First-principles data

RhAsSe (No. 198) / HSE06 / theoretical least direct gap 1.96 eV
MgLiAsO4 (010) (No. 62) / r²SCAN+rVV10 (remark: about 0.9 eV less on a face of like energy) / semilocal electron affinity 2.86 eV / semilocal ionisation energy 7.40 eV
cubic K2SiF6 (Fm-3m) / HSE06 / theoretical least direct gap 10.14 eV [observed: optical gap = 9.6 eV (powder, 7.3 K, exciton peak in synchrotron VUV luminescence excitation spectrum)]
Hg2CdTe2Se (Imm2) / r²SCAN+rVV10 / density 7.20 g/cm³ / energy above competing phases 35 meV/atom / cohesive energy 2.07 eV/atom / states at Fermi level 0.00 per eV per atom
sillenite GaBi12O20 (210) / r²SCAN+rVV10 / surface energy 0.8 J/m2
LaC2IO6 (No. 15) / evGW0 from r²SCAN / least direct gap by evGW0 5.98 eV
Ga2Si2O7 (C2/c), neutral Ga vacancy, Ga-rich / r2SCAN / formation energy 10.8 eV
bismuth arsenide (BiAs) (No. 160) / rev-vdW-DF2 / formation energy 0.0 eV/atom
Cu3TlSe3 (11-23) (No. 148) / r2SCAN / work function 5.0 eV
Cd3ZnTe4 (I-42m) / r²SCAN+rVV10 / density 5.73 g/cm³ / energy above competing phases 4 meV/atom / cohesive energy 2.46 eV/atom
Nd3WO9B (No. 173) / r2SCAN (remark: 4f moments left out) / magnetic moment 0.0 μB/atom
C15 CaIr2 (Fd-3m) / r2SCAN / magnetic moment 0.1 μB/atom
BeCu2GeTe4 (102) (No. 121) / r2SCAN (remark: on (102), next to Ge and Te) / barrier to splitting gaseous H2 in r2SCAN 0.63 eV / barrier to splitting adsorbed H2 in r2SCAN 0.69 eV / transition-state energy for splitting H2 in r2SCAN 0.63 eV / energy of H2's fragments side by side in r2SCAN 0.10 eV
WMnMg2O6 (No. 146) / r²SCAN+U, quasi-harmonic to first order / mean linear thermal expansion at 300 K by r2SCAN+U 10.0 10⁻⁶/K / mean linear thermal expansion from 300 to 1000 K by r2SCAN+U 11.7 10⁻⁶/K / mean Grüneisen parameter at 300 K by r2SCAN+U 1.50 / thermal pressure coefficient at 300 K by r2SCAN+U 4.27 MPa/K
AlPt6La2 (No. 166) / r2SCAN / magnetic moment 0.0 μB/atom
cadmium silicon phosphide chalcopyrite / a search for surface states (r²SCAN) (remark: may differ on a face or cut of like energy) / theoretical reach of empty surface states into the gap 0.35 eV / theoretical reach of filled surface states into the gap 0.00 eV / theoretical part of the gap that surface states fill 0.35 eV
PbCu2CdSeS3 (Cm) / r2SCAN / volume 23 Å³/atom
Sc2GeTe4 (No. 12) / HSE06 / theoretical least direct gap 1.27 eV / theoretical band gap with spin-orbit coupling 0.69 eV
NaSr3NbO6 (R-3c) / r²SCAN+rVV10 / shear modulus 59 GPa / Young's modulus 149 GPa
Ir4Ru (121) (No. 87) / r2SCAN / adsorption energy of H by r2SCAN -0.578 eV
Zn2CdO3 (010) (No. 9) / r²SCAN+rVV10 / semilocal electron affinity 5.30 eV / semilocal ionisation energy 5.81 eV
TiHfCN (No. 160) / r²SCAN+rVV10 / volume 11 Å³/atom
Ti7SiN8 (No. 225), N self-interstitial / r2SCAN (remark: with the framework broken) / binding energy of one added N atom -2.15 eV
Ti5Sb (No. 65) / r2SCAN / largest atomic moment 0.87 μB / magnetisation 0.00 T / size of the spin polarisation at Fermi level 0.00 % / lead of parallel spins over the best other order -8 meV per magnetic atom